## tungsten mononitride in F-43m, cubic, pressurized to 8 GPa
r2SCAN results
density of electronic states g(E) within roughly 0.2 eV on either side of the Fermi level: 0.857 states/eV per atom
mean Fermi speed: 5.128 10⁵ m/s

## MnBiS2Cl in C2/m, +3% biaxial strain in the (001) plane, other dimensions held
SevenNet-0 (machine-learned potential) results
E(ε) − E(0): 10.46 meV per atom
average of the two in-plane principal stresses (tension taken as positive): 2.251 GPa

## orthorhombic tridymite (silica) in C222_1, orthorhombic, -2% [001] uniaxial strain
MACE-MPA-0 (machine-learned potential) results
E(ε) − E(0): 1.236 meV per atom
uniaxial stress (tension positive): -1.253 GPa

## α-silicon nitride, shear strain of +5.4% between the [0001] and [1-100] directions
SevenNet-0 (machine-learned potential) results
E(ε) − E(0): 11.23 meV per atom
shear stress σs: 6.249 GPa

## NbTaK2O6 in P4mm, tetragonal, (001) biaxial strain, ε = -1.6%
PET-MAD-S 1.6+D3(BJ) (machine-learned potential) results
average volume per atom: 12.6 Å³/atom

## AlCuCo in P3m1, trigonal
r2SCAN results
density of states at the Fermi level: 0.381 states/eV per atom
mean Fermi speed: 4.956 10⁵ m/s
electron spin polarization in an energy window around EF: -4.81 %
maximum local spin moment: 1.479 Bohr magnetons

## Sn2LaKO6 in P4/mmm, tetragonal
HSE06@PBE results
calculated direct band gap: 3.809 eV

## W2TeO9 in Imma, orthorhombic, Imma site ordering, fraction of unlike pairs = 44%
PBE results
total energy with respect to the Cmmm-ordered phase: -8.700 meV per atom

## lithium indium diselenide in P-4m2, tetragonal
MACE-MPA-0+D3(BJ) (machine-learned potential) results
average volume per atom: 25.4 Å³/atom

## LiF in Fm-3m
PBE results
calculated Eg: 8.91 eV
observed: band gap = 13.6 eV (direct, at zone centre)

## Zn5SSe4 in R3m, +1% biaxial strain in the (0001) plane, other dimensions held
WC results
calculated direct band gap: 1.374 eV
observed: ZnS0.2Se0.8 (P63mc): band gap = 2.84 eV (nanostructure, UV-vis absorption edge)

## Zn7S4Se3 in R3m, rhombohedral, R3m site ordering, fraction of unlike pairs = 29%
PET-MAD-S 1.6 (machine-learned potential) results
softest optical mode frequency at q = 0 (negative if unstable): 32.76 1/cm

## NiPd2PtSi4 in Pm, monoclinic, (001) biaxial strain, ε = +0.75%
PBE results
cell length a: 5.560 Å
b: 3.529 Å
unit-cell edge length c: 5.936 Å
ρ: 8.253 g cm⁻³
average nearest-neighbor distance ⟨dNN⟩: 2.397 Å
shortest Ni nearest-neighbour distance: 2.362 Å

## tellurium in P3_121, trigonal
HSE06 results
calculated Eg: 0.56 eV
observed: band gap = 0.32 eV (trigonal, quoted from earlier literature)

## A15 V3Si in Pm-3n
BLYP results
average volume per atom: 13.6 Å³/atom
observed: volume = 13.03 Å³/atom (diffraction)

## PbSc3C in Pm-3m, cubic
RPBE results
enthalpy of formation: -0.70 eV/atom

## rhombohedral bismuth ferrite in R3c, rhombohedral, (0001) biaxial strain, ε = -0.75%
PBEsol results
average volume per atom: 12.0 Å³/atom
observed: unstrained BiFeO3 (R3c): volume = 12.46 Å³/atom (298 K, diffraction)

## CuAu-I AlGaAs2
PBE results
softest optical mode frequency at q = 0 (negative if unstable): 86.28 1/cm

## MgZnSe2 in R-3m, at 1 GPa
PET-MAD-S 1.6 (machine-learned potential) results
remark: without LO-TO splitting
highest Γ-point phonon frequency: 281 1/cm

## AuHO in Aem2, orthorhombic
GW (G0W0 from PBEsol) results
calculated direct band gap: 1.110 eV

## TiZrSi2 in P2_1/m, monoclinic
MACE-MPA-0 (machine-learned potential) results
shear modulus (VRH average): 93.89 GPa
polycrystalline Young's modulus (Hill): 233.0 GPa

## ScAgSTe in Pmm2
PBEsol results
remark: doubtful: the gap is so narrow that the bands may be crossed or inverted
calculated direct band gap: 0.218 eV

## VTiC2 in P4/mmm, tetragonal
PBE results
Debye temperature ΘD from the average sound velocity: 948.5 K

## beta-Ni3Sb
LDA results
remark: doubtful: it includes the strain energy of another functional's geometry
total energy with respect to the Pmmn structure: 50.75 meV per atom